r2SCAN meta-GGA predicts that Nb4 W3 [R-3m, no. 166] has an atomic volume of 16.9 Å3/atom. r2SCANh gives spinel ZnGa2O4 [Fd-3m] an atomic volume of 10.2 Å3/atom. r2SCAN meta-GGA predicts that Tm2AlSi2 [Immm] has an atomic volume of 19.4 Å3/atom. As measured, Tm2AlSi2 (Immm) has a volume of 19.32 Å³/atom (diffraction). r2SCAN meta-GGA predicts that Co6 Ge1 Mn5 [Immm, no. 71] has an atomic volume of 11.5 Å3/atom. r2SCAN meta-GGA gives CsCl-type PrMg an atomic volume of 30.1 Å3/atom. Experiment gives it a volume of 29.61 Å³/atom (diffraction). HSE06+D3 predicts that Sn8(CNTe)(SCN)7F8 [Cm] has an atomic volume of 19.8 Å3/atom. r2SCAN+rVV10 gives Ge4 S1 Te3 [P2/c, no. 13] an atomic volume of 25.7 Å3/atom. r2SCAN meta-GGA gives Ba2 Co1 F6 [Cmce, no. 64] an atomic volume of 15.1 Å3/atom. HSE06+D3 predicts that Bi2 Se4 Sn1 [R-3m, no. 166] has an atomic volume of 27.0 Å3/atom. r2SCANh predicts that As8 Ge16 Mg1 P24 Zn15 [P1, no. 1] has an atomic volume of 20.6 Å3/atom. r2SCAN+rVV10 gives Ga1 Rh2 Sr2 [C2/c, no. 15] an atomic volume of 22.6 Å3/atom. r2SCAN meta-GGA predicts that Sr2Pt2Cd [Immm] has an atomic volume of 24.9 Å3/atom. As measured, Sr2Pt2Cd (Immm) has a volume of 24.86 Å³/atom (293 K, diffraction). r2SCAN+rVV10 gives Au1 Cl4 K5 [C2/m, no. 12] an atomic volume of 31.3 Å3/atom. r2SCAN meta-GGA predicts that As27 Ga26 Re1 [F-43m, no. 216] has an atomic volume of 22.7 Å3/atom. r2SCAN+U predicts that Ca7YCo2O12 [R3] has an atomic volume of 12.1 Å3/atom. r2SCAN+rVV10 predicts that O15 Sr5 Ta4 [P-3m1, no. 164] has an atomic volume of 13.2 Å3/atom.